Computed values

RbKSn₂O₃ (R3̄m, rhombohedral), neutral oxygen vacancy, +1% biaxial strain in the (0001) plane of the ordered structure, 28-atom supercell / PBE0@PBE / calculated widest gap near the Fermi level 1.885 eV / calculated gap between filled and empty levels 1.885 eV
HfSiC₂ (P6₃mc, hexagonal), (0001) biaxial strain ε∥ = +0.8%, ordered-cell indexing / DFT-HSE06 / calculated widest gap near the Fermi level 1.837 eV / calculated gap between filled and empty levels 1.837 eV
ZnCdAl₄O₈ (F4̄3m, cubic) / DFT-PBE / mean electron effective mass 0.31 electron masses
Mg₃Zn₂CdS₃Se₃ (P31m, trigonal) / SevenNet-0 (machine-learned potential) / shear modulus (Hill average) 19.02 GPa / Young's modulus (Hill average) 50.70 GPa / highest zone-centre vibration of the computed cell 295.7 cm⁻¹ / energy of mixing from MgZnSSe and MgCdSSe in the P3m1 structure -2.384 meV/atom / Poisson's ratio (Hill average) 0.333 / longitudinal speed of sound in a polycrystal 4.533 km/s
K2PtCl6-type Rb₂WCl₆ / DFT-r2SCAN / formation energy -1.56 eV per atom [observed: formation enthalpy -1429 kJ/mol (single crystal, 298 K)]
orthorhombic PtSi (Pnma), (001) surface, 9.0 Å film / DFT (LDA) / density of states within about 0.2 eV of the Fermi level 0.412 states/eV per atom
WMoAl10 (P312), neutral Al vacancy (site 5 of 5), 36-atom cell, from the pure elements / DFT-r2SCAN / formation energy 2.25 eV
MoSeTe, free-standing 2D crystal / DFT-PBE (remark: doubtful) / electron affinity 4.23 eV
sudburyite (PdSb) (P63/mmc) / SevenNet-0 (machine-learned potential) / volume 21.1 Å³ per atom [observed: volume 20.10 Å³/atom (diffraction)]
SiGe (Cm, monoclinic), indium incorporated on the silicon sublattice (site 4 of 5), 1/15 substitution / DFT-PBEsol / lattice constant a 6.862 Å / lattice constant b 3.965 Å / lattice constant c 16.22 Å / mean distance from the doped site to its 4 nearest neighbours 2.546 Å / change in volume per atom 1.799 %
(001) γ-lithium metaaluminate surface, 11.0 Å thick / DFT-PBE / ionization potential 6.30 eV
W2S3Te (Pmn21) / DFT (LDA) / calculated smallest direct gap 1.177 eV